DFT (LDA) gives hcp Pd (P63/mmc) (remark: doubtful) a mean Fermi velocity of 2.422 10⁵ m/s. DFT (PBEsol) predicts that NaLiCdO$_{2}$ (C2/m, #12) (+1.5% isotropic strain within the (001) plane) has an energy relative to the unstrained cell of 2.152 meV/atom and a mean in-plane stress, positive in tension of 1.733 GPa. DFT (r2SCAN) predicts that Zr$_{3}$NbGa$_{2}$N$_{2}$ (P3m1, #156) has a volume of 15.6 Å³/atom. PET-OMat-S (machine-learned potential) predicts that wolframite-type NiMoO$_{4}$ (remark: not the ground state; without LO-TO splitting) has a highest zone-center phonon frequency of 803 cm-1. In experiments on it, the highest zone-centre phonon is 852 cm⁻¹ (polycrystal, 295 K, Raman spectroscopy). hybrid DFT (HSE06) gives Hf2ZrRh (P4/mmm) (+1.6% uniaxial strain along [110], other dimensions held) a density of states within about 0.2 eV of the Fermi level of 0.709 states/eV per atom, a mean Fermi velocity of 4.175 10⁵ m/s, an energy relative to the unstrained cell of 3.562 meV/atom and a uniaxial stress, positive in tension of 3.470 GPa. PET-OMAD-S (machine-learned potential) gives MgHg3Te4 (P-43m) a volume of 34.3 Å³/atom. DFT (PBEsol) gives ZnHfO$_{3}$ (R3c, #161) (-0.75% uniaxial deformation along [1-100]) a static dielectric constant of 29.4. revTPSS gives SnSi7 (P3m1) (+2.4% biaxial strain in the (0001) plane) a density of states within about 0.2 eV of the Fermi level of 0.077 states/eV per atom. DFT (PBEsol) gives Mn$_{5}$Ga (Cmmm, #65) a density of 8.579 g/cm³, a mean distance to the nearest neighbour of 2.384 Å, a lattice constant a of 3.814 Å, a lattice constant b of 9.165 Å, a lattice constant c of 3.814 Å and a mean distance from the Ga site to its 12 nearest neighbours of 2.571 Å. vdW-DF3-opt1 predicts that K$_{2}$HSBr (P2$_{1}$/m, #11) has a formation energy of -1.34 eV/atom. MACE-MPA-0 (machine-learned potential) predicts that Ga$_{3}$B$_{2}$NAs$_{4}$ (R3m, #160) (remark: without LO-TO splitting) has a highest zone-center phonon frequency of 447 cm-1. DFT (PBEsol) predicts that delafossite YCuO$_{2}$ (R-3m, #166) (+0.8% isotropic strain within the (0001) plane) has a theoretical band gap of 2.58 eV. In experiments on unstrained YCuO2 (phase not stated), the optical gap is 3.5 eV.